Calculated properties

Task: estimate the r2SCAN result for H₂O₂Sr [Pnma, orthorhombic].
Answer: lattice parameter along the a axis 9.833 Å, unit-cell parameter b 3.915 Å and c 6.041 Å

Task: estimate the r2SCAN0 result for tetragonal P₂Zn₃.
Answer: lattice parameter along the a axis 8.046 Å and c 11.346 Å
In experiments on it, a = 8.097, c = 11.45 Å (tetragonal).

Q: What does revPBE give for Heusler InPd₂Ti?
A: The lattice parameter along the a axis is 6.496 Å.
As measured, InPd2Ti (Fm-3m) has a = 6.365 Å.

Task: estimate the PBE+D3 result for B₁₂Zr [Fm3̄m, cubic].
Answer: ΔEf -0.2 eV per atom